orthorhombic ZrGeHf<sub>4</sub>O<sub>12</sub> (I222) was studied in revTPSS, where its calculated bandgap energy equals 4.9 eV. Within PBE+D3, orthorhombic NaAlAsI (Fmmm) (ε<sub>biaxial</sub> = +1%, strain plane (010) in the ordered-cell basis) is found to have a calculated largest energy gap near the Fermi level of 1.056 eV and a calculated gap between the highest occupied and lowest unoccupied levels of 1.056 eV. Within r²SCAN+D3(BJ), the point defect Bi<sub>Se</sub><sup>×</sup> (6-fold site) in laitakarite (Bi<sub>4</sub>Se<sub>3</sub>) (R-3m) (28-atom supercell, Se-rich conditions) (remark: doubtful: it includes the strain energy of another functional's geometry) is found to have a defect formation energy of 2.3 eV. trigonal BaCd<sub>2</sub>Sb<sub>2</sub> (P-3m1) was studied in PBE, where its volume equals 33 Å^3/atom. Within r²SCAN, hexagonal Mn<sub>2</sub>P (P-62m) is found to have a DOS within ~0.4 eV of E<sub>F</sub> of 0.583 states/eV per atom, a spin polarization near E<sub>F</sub> of -61.09 % and a largest atomic spin magnetic moment of 3.078 Bohr magnetons. As measured, it has an ordered moment of 1.68 μB (hexagonal, for Mn, 4.2 K, Mn II site). Within PBE, rhombohedral CsBrF<sub>6</sub> (11-20) (R-3) (4.0 Å slab) (remark: doubtful: it includes the strain energy of another functional's geometry) is found to have a surface formation energy of 0.1 J/m². Within PBEsol+D3(BJ), the (11-20) surface of PbSiGe2 (R3m) (4.2 Å film) is found to have a conduction band minimum below the vacuum level of 4.4 eV. Within MACE-MPA-0 (machine-learned potential), trigonal ordered GaP<sub>0.5</sub>Sb<sub>0.5</sub> (11-20) (P3m1) (6.1 Å slab) is found to have a surface formation energy of 0.4 J/m². A neutral Sb vacancy (site 1 of 2) in Al2AsSb (C222) (24-atom cell) was studied in PBEsol, where its average outward breathing displacement of the defect's nearest neighbours equals -0.252 Å and its largest displacement of a host atom equals 0.899 Å. Within PBEsol, tetragonal Mn<sub>2</sub>IrAu (P4/mmm) (remark: not the ground state) is found to have a DOS within ~0.2 eV of E<sub>F</sub> of 1.114 states/eV per atom, an average band velocity magnitude at E<sub>F</sub> of 2.761 10⁵ m/s, a spin polarization near E<sub>F</sub> of 3.49 % and a largest atomic spin magnetic moment of 3.108 Bohr magnetons. rutile-type WO<sub>2</sub> (001) (5.4 Å slab) was studied in PBE, where its surface formation energy equals 1.2 J/m². Within AM05, the point defect Ga<sub>Sn</sub> (site 3 of 3) in rhombohedral ordered Sn<sub>0.25</sub>Si<sub>0.75</sub> (R3) (1/6 substitution) (remark: doubtful: it includes the strain energy of another functional's geometry) is found to have a ΔE<sub>sub</sub> of 0.1 eV. monoclinic Sr<sub>2</sub>HfZrS<sub>4</sub>O<sub>2</sub> (C2/m) was studied in r²SCAN+rVV10 (remark: doubtful: it includes the strain energy of another functional's geometry), where its ΔH<sub>mix</sub> relative to Sr<sub>2</sub>HfZrO<sub>6</sub> (I4/m) and Sr<sub>2</sub>HfZrS<sub>6</sub> (I4/m) equals 12.01 meV atom⁻¹. monoclinic PbGe<sub>2</sub>Si<sub>3</sub>C<sub>3</sub>Sn<sub>3</sub> (Cm) was studied in MS2 (remark: doubtful: it includes the strain energy of another functional's geometry), where its heat of formation equals 0.6 eV per atom. A thin film exposing the (11-20) face of Ca<sub>2</sub>N (with a thickness of about 9 Å) was studied in PBEsol, where its cell parameter a equals 6.161 Å, its cell length b equals 6.673 Å, its average distance from each atom to its closest neighbor equals 2.267 Å and its thickness d from the bottommost to the topmost atom equals 7.066 Å. triclinic MnBi<sub>2</sub>Se<sub>4</sub> (P-1) was studied in LDA+U (remark: not the ground state), where its largest atomic spin magnetic moment equals 4.454 Bohr magnetons. In experiments on MnBi2Se4 (C2/m), the ordered moment is 3.45 μB (single crystal, for Mn, 4.2 K, single-crystal neutron diffraction). Within PBEsol, the (110) surface of WMoSi4 (Cmme) (3.9 Å film) is found to have a DOS within ~0.2 eV of E<sub>F</sub> of 0.682 states/eV per atom. Within PBEsol, NiPd3AgCuIn2 (Pm) is found to have a volume of 15 Å^3/atom. Within WC, the (001) surface of β-MoB (Cmcm) (6.1 Å film) is found to have a calculated bandgap energy of 0.0 eV. In experiments on bulk MoB (β, Cmcm), the band gap is 0 eV (metallic, no gap). Rb3Ge3BrCl2I6 (Cm) was studied in PBE+D3(BJ), where its direction-averaged hole mass m<sub>h</sub> (harmonic mean) equals 0.068 m_0. Within PBEsol, a (010) film of TiVS2 (about 12 Å thick (on the ordered crystal's own axes), with Hf for the outermost Ti) is found to have a work function Φ of 3.6 eV. ZnO (10-10) (11.2 Å slab) was studied in r²SCAN (remark: doubtful: it includes the strain energy of another functional's geometry), where its surface formation energy equals 1.1 J/m². The (001) surface of Ta2VC3 (Immm) (9.2 Å film) was studied in MACE-MPA-0 (machine-learned potential), where its surface formation energy equals 2.7 J/m². CoNi2Cu3 (P3m1) was studied in TPSS, where its DOS within ~0.4 eV of E<sub>F</sub> equals 0.844 states/eV per atom, its spin polarization near E<sub>F</sub> equals -45.77 % and its largest atomic spin magnetic moment equals 1.633 Bohr magnetons.